compound; space group; system; theory; result; expt.
tetragonal ordered Sn₀.₅Si₀.₅O₂; P4̄2₁m; -; MACE-MPA-0 (machine-learned potential); atomic volume 10 Å³/atom; -
D023 Al₃Zr; I4/mmm; -; TPSS; atomic volume 17 Å³/atom; volume 17.26 Å³/atom (diffraction)
rhombohedral GaCuOTe; R3m; at 2 GPa; rSCAN; computed bandgap 0.0 eV; -
tetragonal CuNaSe; P4/nmm; +2.4% (110) biaxial strain, out-of-plane dimension fixed; DFT (PBE); "strain energy Es 5.188 meV/atom; avg. in-plane stress (+ = tension) 1.732 GPa"; -